How well do first-principles methods describe LiBiO2 (Ibam)?

Volume: calculated: r2SCAN+rVV10 13.99 Å³/atom; r2SCAN+D4 14.09 Å³/atom; r2SCAN+D3 13.97 Å³/atom; HSE06 hybrid DFT 14.58 Å³/atom; DFT (PBE) 14.94 Å³/atom; r2SCAN meta-GGA 14.67 Å³/atom; r2SCANh 14.63 Å³/atom | lab: 14.51 Å³/atom (diffraction)